Calculated properties

formula, symmetry, system, method, remark, result, experiment
tin(IV) oxide (SnO2), "P42/nmc, no. 137", -, PET-OMat-S (machine-learned potential), -, volume 11.9 Å³ per atom, SnO2 (P42/mnm): volume 11.92 Å³/atom (diffraction)
In2GaAlO6, "R3, no. 146", "(0001) plane strained biaxially by +2.4%, remaining dimensions unchanged", DFT-PBEsol, -, computed band gap 1.63 eV, -
lutetium oxysulphide (Lu2O2S), "P-3m1, no. 164", -, DFT-PBE, -, static permittivity 14.1, -
corundum-type gallia, -, -, DFT-PBE, -, computed smallest direct gap 2.983 eV, smallest direct gap 5.32 eV (corundum)
InGaS2, -, "sheet, -1% biaxial strain in its plane", HSEsol, -, computed band gap 2.87 eV, -
Zn7S4Se3, "R3m, no. 160", "R3m ordering, 29% unlike pairs", SevenNet-0+D3(BJ) (machine-learned potential), -, volume 20.8 Å³ per atom, -
In2GaAlS6, R3, -, DFT-r2SCAN, -, mean electron mass 0.14 electron masses, -
GeSi2O6, "C222, no. 21", -, MACE-MPA-0+D3(BJ) (machine-learned potential), -, volume 14.6 Å³ per atom, -
tetragonal tungsten silicide, "I4/mmm, no. 139", uniaxially strained by -1% along [100], PBE+SOC, -, density of states within about 0.2 eV of the Fermi level 0.089 states/eV per atom, -
MoAl5, "P6322, no. 182", -, rSCAN, -, energy of formation -0.28 eV per atom, -
BiAlO3, "R32, no. 155", -, DFT-PBE, -, hole mass (harmonic mean over directions) 0.956 m_e, -
Mg2TiGeO6, "R3, no. 146", "biaxial ε∥ = -1%, (0001) plane", DFT-PBE, doubtful: the differences between the cells may be largely numerical noise or rounding, hole mass (harmonic mean over directions) 1.440 m_e, -
SrMg2N2, "P4mm, no. 99", uniaxially strained by -1% along [100], TPSS, -, mean electron mass 0.24 electron masses, -
LuAg2In, "Fm-3m, no. 225", -, DFT-PBE, -, density of states within about 0.2 eV of the Fermi level 0.354 states/eV per atom; mean Fermi velocity 7.741 10⁵ m/s, -
GeSi3O8, "P321, no. 150", -, PBE0, doubtful: it includes the strain energy of another functional's geometry, energy relative to the P3 order 0.044 meV/atom, -
HfPtS4, P2/m, +3% uniaxial strain along [100], PBE+D3(BJ), -, longest distance from Pt to its first shell of neighbours 2.439 Å; mean transverse strain -0.283 %, -